crystal & space group & case & functional & remark & result & experiment \\
\hline
Sr2CrNbO6 & C2/m & - & HSE & not the ground state & calculated widest gap near the Fermi level 3.235 eV; calculated gap between filled and empty levels 3.235 eV; largest spin moment on one atom 2.552 μB & Sr2CrNbO6 (Fm-3m): band gap 2.36 eV (diffuse reflectance) \\
Ti2Co & I4/mcm & (100) surface, 8.7 Å film & HSE & - & density of states within about 0.2 eV of the Fermi level 0.667 states/eV per atom & - \\
BaPtTe & P6_3/mmc & - & SevenNet-l3i5 (machine-learned potential) & - & lowest optical phonon at the zone centre (negative if imaginary) 33.88 cm⁻¹ & - \\
NaSrAs & F-43m & (110) surface plane, d_slab = 15.1 Å & GGA-PBEsol & - & surface energy 0.56 J/m2 & - \\
GaAl3P2As2 & P3m1 & (11-20) surface, 3.9 Å film & GGA-PBEsol & - & surface energy 0.68 J/m2 & - \\
Ta2Mo4RuIr & Pmmm & - & GGA-PBEsol & - & transverse speed of sound in a polycrystal 2.884 km/s; elastic Debye temperature 385.1 K & - \\
Mn5Al8 & R3m & Cd substitutional on Al (CdAl) (next to 9 Al and 3 Mn), on 1 of 16 sublattice sites & SCAN+rVV10 & doubtful & density of states within about 0.4 eV of the Fermi level 0.513 states/eV per atom; spin polarisation near the Fermi level -27.69 %; net spin moment of the cell 17.91 μB; largest spin moment on one atom 2.863 μB & - \\
beta-mercury sulfide & - & Pd substitutional on Hg (PdHg), on 1 of 16 sublattice sites & r²SCAN & - & substitution energy 1.09 eV & - \\
KHoS2 & R-3m & (11-20) surface, 4.0 Å film & GGA-PBEsol & not the ground state & ionization potential 4.95 eV & - \\
LaZrNbN3 & P2_1/m & (010) surface plane, d_slab = 9.9 Å & r²SCAN & - & mean distance to the nearest neighbour 2.166 Å; distance between the film's outermost nuclei 8.735 Å; shortest distance between two atoms 1.999 Å & - \\
FeTaNbO6 & Cm & - & HSE & - & volume 12.4 Å³/atom & - \\
MnIrPtGa & I-4m2 & - & PBEsol+DMFT & - & largest lasting moment of a d shell in the paramagnet 3.643 μB; largest instantaneous moment of a d shell 3.795 μB & - \\